Calculated properties

monoclinic Ca2CrNbO6 (P2_1/c) by r2SCAN+U → formation energy per atom -3.1 eV atom⁻¹
hexagonal TiWP2 (P-6m2) by DFT (PBE) → formation energy per atom -0.8 eV atom⁻¹
orthorhombic KCu2As4 (Fddd) by DFT (r2SCAN) → formation energy per atom -0.2 eV atom⁻¹
hexagonal YAg2 (P6/mmm) by DFT (r2SCAN) → formation energy per atom -0.3 eV atom⁻¹; vs experiment: YAg2 (I4/mmm): formation enthalpy -79.8 kJ/mol (high-temperature direct synthesis calorimetry)